Calculated properties

Compound  Space group  Case  Functional  Result  observed
BiCl3  Pnma, orthorhombic  -  r²SCAN+rVV10  volume 26.0 Å³ per atom  BiCl3 (Pna21): volume 27.58 Å³/atom (diffraction)
Y3Zr7Si6  P-62m  -  r2SCAN  density 5.40 g/cm³; energy above competing phases 62 meV/atom; cohesive energy 5.81 eV/atom; states at Fermi level 0.64 per eV per atom  -
Ag(100)|MgO|NiO|MgO at −1.2% strain  -  -  VASP (PBE+U)  work function 2.95 eV; ordering energy 62.5 meV; work of separation 0.344 J/m²  -
Th2Au  I4/mcm, tetragonal  -  PBE  energy of formation -0.43 eV per atom  -
NbOCl2F  Cmc21  (100) surface  r²SCAN+rVV10  semilocal ionisation energy 8.45 eV; semilocal electron affinity 6.45 eV  -
RbPbSnTe2Cl  Pmn21, orthorhombic  -  HSE06  energy of formation -0.90 eV per atom  -
CsAlO2  Fd-3m  -  r2SCAN  energy of formation -2.77 eV per atom  -
α-LaC2  -  -  r²SCAN+rVV10  density 5.32 g/cm³; energy above competing phases -17 meV/atom; cohesive energy 6.88 eV/atom; states at Fermi level 0.33 per eV per atom  density 5.35 g/cm³ (α, tetragonal, X-ray)
Al2O3: α-Al2O3 with 1 Hf, 2 O and 1 H added, and 1 Al removed, in charge state +2, structure e82878  -  -  Ours   (PBEsol)  energy from the start -0.57 eV  -
LaAgTe2  P3m1, trigonal  -  r²SCAN+rVV10  energy of formation -1.15 eV per atom  -
Al3BC3  P63/mmc, hexagonal  (10-10) slab  r2SCAN  semilocal ionisation energy 4.82 eV; semilocal electron affinity 2.68 eV  -
Cs2Ni4As3P  P4mm, tetragonal  (001) slab, different cut, spin-unpolarized  PBE  surface energy 0.47 J/m²  -
SrThRu4  P-3m1  (0001) surface  PBE  surface energy 0.78 J/m²  -
OV⁰ in 3C-SiC  -  -  VASP (PBE, k-mesh)  Stark dipole along z -1.16 D  -
B2SeS2  I41md, tetragonal  -  r²SCAN+rVV10  net moment 0.00 μB per atom  -
MnP-type PtGe  Pnma, orthorhombic  -  r2SCAN  volume 16.4 Å³ per atom  volume 16.08 Å³/atom (diffraction)